{"compound": "MoSSe", "space_group": "P3m1", "expt.": "MoSSe (P3m1): optical gap 1.68 eV (film, 1 layer, photoluminescence)", "method": "HSE06@PBE", "computed E_g [eV]": 0.89}
{"compound": "Pb3SSe2", "space_group": "P-3m1", "system": "(11-20)-oriented surface, 8.7-Å-thick slab", "method": "DFT-PBE", "VBM depth below vacuum [eV]": 4.73}